Calculated properties

We ran SevenNet-l3i5 (machine-learned potential) on Na3CrH6 in C2/m (-1% biaxial strain in the (001) plane) and found that its E_strain is 0.360 meV atom⁻¹ and its average of the two in-plane principal stresses (tension taken as positive) is -0.501 GPa.
We ran HSE06+D3 on BSF in Amm2 (remark: doubtful: two programs disagree under rev-vdW-DF2) and found that its lattice constant b is 6.671 Å and its c-axis length is 5.568 Å.
We ran HSE on LuScC₃N₆ in No. 8 and found that its calculated lowest direct bandgap is 3.512 eV and its median of the optical transition energies is 7.957 eV.
When PNbO₄ in No. 15 is calculated with r²SCAN, the electron band mass is 0.89 m0.
When HgCd2SSe2 in Imm2 is calculated with PET-OMat-S (machine-learned potential) (remark: without LO-TO splitting), the highest-frequency Γ mode without LO–TO splitting is 231 cm⁻¹.
We ran r²SCAN on TiCoSi in No. 62 (+1% uniaxial strain along [100]) and found that its optical reflectance for 589 nm light is 55.39 %, its refractive index at 589 nm is 3.710, its Im(ñ) at 589 nm is 3.329, its refractive index at 193 nm is 1.716 and its Im(ñ) at 193 nm is 1.869.
When MoSn₂S₅Se in No. 8 is calculated with r²SCANh (remark: doubtful), the calculated electronic band gap is 0.47 eV.
We ran optB88-vdW on Cu₆SiGe in No. 25 (-1% uniaxial strain along [100]) and found that its density of states within about 0.2 eV of the Fermi energy is 0.267 states/eV per atom.
We ran r²SCAN on LaAgInGa₂ in No. 44 and found that its density is 7.485 g cm⁻³, its ⟨d_NN⟩ is 2.740 Å, its a-axis lattice constant is 4.357 Å, its lattice constant b is 4.433 Å, its c-axis length is 11.51 Å and its Ag-site bond length averaged over the 5 nearest neighbours is 2.662 Å.
We ran GGA-PBEsol on Ba₅Mn₅O₁₃ in No. 83 and found that its density of states within about 0.4 eV of the Fermi energy is 0.147 states/eV per atom, its near-E_F spin polarization is 93.28 % and its maximum local spin moment is 3.157 μ_B.
When Cu4Ag3Sn3 in P3m1 (-3% biaxial strain in the (0001) plane) is calculated with r²SCAN, the volume is 18.3 Å³ per atom.
When MnCo2Pb in Fm-3m (-1.5% uniaxial strain along [001]) is calculated with r²SCAN, the volume is 14.0 Å³ per atom.
When ScLi₄Sn in No. 216 is calculated with SevenNet-0 (machine-learned potential), the heat of formation is -0.23 eV per atom.
When VBr₃ in No. 12 (spins alternating (100) planes) is calculated with r²SCAN+D3(BJ), the total magnetic moment per atom is 0.00 μB/atom.
We ran optB88-vdW on HgZnO2 in R-3m (-2.4% biaxial strain in the (10-10) plane, other dimensions held) and found that its electron band mass is 0.37 m0.
When Al₅As₃Se₃ in No. 25 (at 2 GPa) is calculated with GGA-PBEsol, the m_h* (harmonic average over directions) is 0.778 m0.
When C₁₂H₁₆CdN₂S₈ in No. 12 (-0.8% biaxial strain in the (010) plane) is calculated with HSE06+D3(BJ), the calculated lowest direct bandgap is 2.372 eV.
We ran PET-OMAD-S (machine-learned potential) on ScHfP in No. 129 and found that its elastic constant C44 is 68.05 GPa, its isotropic Poisson ratio (VRH) is 0.284, its speed of sound (longitudinal, polycrystalline) is 4.993 km/s, its isotropic aggregate V_S is 2.742 km/s and its elastic Debye temperature θ_D is 346.1 K.
When C₅H₄N₂O₃Te₂ in No. 2 is calculated with HSE06+D3, the calculated lowest direct bandgap is 2.910 eV.
When MnAl in No. 221 (+1% biaxial strain in the (110) plane, other dimensions held) is calculated with r²SCAN, the density of states within about 0.2 eV of the Fermi energy is 0.507 states/eV per atom, the ⟨v_F⟩ is 5.608 10⁵ m/s, the near-E_F spin polarization is -40.71 %, the maximum local spin moment is 3.379 μ_B, the E_strain is 2.472 meV atom⁻¹ and the average of the two in-plane principal stresses (tension taken as positive) is 2.535 GPa. As measured, unstrained MnAl (τ, P4/mmm) has an ordered moment of 1.94 μB (for Mn).
When Mg₆CdAl in No. 123 is calculated with GGA-PBEsol, the calculated electronic band gap is 0.00 eV.
When MgHg3S4 in R3m is calculated with PET-OMAD-S (machine-learned potential) (remark: without LO-TO splitting), the highest-frequency Γ mode without LO–TO splitting is 347 cm⁻¹.
We ran r²SCAN on Zn₅Al₂ in No. 15 and found that its volume is 15.1 Å³ per atom.
We ran GGA-PBEsol on Al4CO4 in Cmc21 (-0.5% uniaxial strain along [100]) and found that its median of the optical transition energies is 8.797 eV, its E_strain is 0.217 meV atom⁻¹ and its uniaxial stress (+ tensile, − compressive) is -1.058 GPa.
When Sr3BiO6 in R-3 (+1% uniaxial strain along [0001], other dimensions held) is calculated with r²SCAN, the E_strain is 0.403 meV atom⁻¹ and the uniaxial stress (+ tensile, − compressive) is 1.082 GPa.
When GeAs₂Te₄ in No. 160 (R3m order with 20% unlike pairs) is calculated with r²SCAN+rVV10, the volume is 28.0 Å³ per atom.
We ran HSE on In5P2Bi2Sb in C2 (-0.75% biaxial strain in the (001) plane) and found that its calculated electronic band gap is 0.00 eV.
When Ti3Te4 in C2/m (at 3 GPa) is calculated with r²SCAN, the first-shell Ti bond distance (max.) is 3.405 Å and the (V − V_0)/V_0 is -4.372 %.
When CF₄ phase II (at 1.5 GPa) is calculated with HSE06+D3 (remark: doubtful: two programs disagree under rVV10), the volume is 11.7 Å³ per atom. Experimentally, CF4 (C2/c) at ambient pressure has a volume of 13.28 Å³/atom (diffraction).
When In₂Ga₂Te₃Se₃ in No. 8 is calculated with r²SCAN+D3(BJ), the heat of formation is -0.50 eV per atom.
We ran PET-OMat-S (machine-learned potential) on Sc2Co2Al in Immm and found that its K_0 is 114 GPa.
When PbSnMgTe₃ in No. 12 (C2 order with 57% unlike pairs) is calculated with HSE (remark: doubtful: a label or description may not fit the structure that was computed), the a-axis lattice constant is 7.682 Å, the lattice constant b is 13.29 Å, the c-axis length is 7.706 Å and the lattice angle β of the conventional cell is 109.2 °.